Computed values

L12 Au3Ni, at 6 GPa by EAM (force field) → volume 15.1 Å³/atom
zinc blende mercury selenide in F-43m, #216, +2.4% biaxial strain in the (111) plane by GGA-PBEsol → volume 29.8 Å³/atom; vs measured: unstrained HgSe (F-43m): volume = 27.98 Å³/atom (diffraction)
Al3B5N8 in C2, #5 by rev-vdW-DF2 → computed min. direct gap 2.992 eV
Cu2SnS3 (dicopper tin trisulfide) in Cm, #8, Imm2 order by GGA-PBEsol → volume 19.6 Å³/atom; vs measured: Cu2SnS3 (Cc): volume = 20.11 Å³/atom (diffraction)